- NaCuRe2O8 (I-4, #82): LDA+U calculated energy gap 2.58 eV
- InGaN2 (Cm, #8), +1.5% [100] uniaxial strain: PET-OMat-S (machine-learned potential) mean atomic volume 13.9 Å³/atom
- SnSTe, 2D slab: RPBE DOS near E_F (about ±0.2 eV) 0.379 states/eV per atom
- LiAu3 (I4/mmm, #139): PBE+D3(BJ) mean atomic volume 16.1 Å³/atom [experiment: LiAu3 (Pm-3m): volume = 15.68 Å³/atom (diffraction)]
- YH2F (P4/mmm): DFT (PBE) (remark: doubtful) harmonic average of the effective mass of holes over crystal directions 0.716 m_0
- beta-Sn: r2SCAN meta-GGA ρ_calc 7.143 g/cm3, mean nearest-neighbor separation 3.041 Å, lattice constant a 5.867 Å, unit-cell edge length c 3.207 Å, minimum nearest-neighbour distance for Sn 3.041 Å [experiment: density = 7.31 g/cm³ (white, tetragonal, 298 K), a = 5.831, c = 3.181 Å (β (white tin), body-centred tetragonal)]
- Fe3SSe2 (P4/nmm, #129): rev-vdW-DF2 DOS near E_F (about ±0.4 eV) 0.719 states/eV per atom
- Hf3Ti3N4 (R32, #155), P = 16 GPa: revTPSS DOS near E_F (about ±0.2 eV) 0.379 states/eV per atom
- HfZrCl8 (P-1, #2), biaxially strained by -1.2% in the (100) plane: optB88-vdW (remark: doubtful) harmonic average of the effective mass of holes over crystal directions 1.803 m_0
- Mg3ZnO4 (P4/mmm, #123): SevenNet-l3i5 (machine-learned potential) mean atomic volume 9.8 Å³/atom
- Al3NO3 (R-3m), +1% uniaxial strain along [0001]: HSE06@PBE calculated min. direct gap 5.741 eV
- Ga2AlAs3 (Cm): MACE-MPA-0 (machine-learned potential) mean atomic volume 23.6 Å³/atom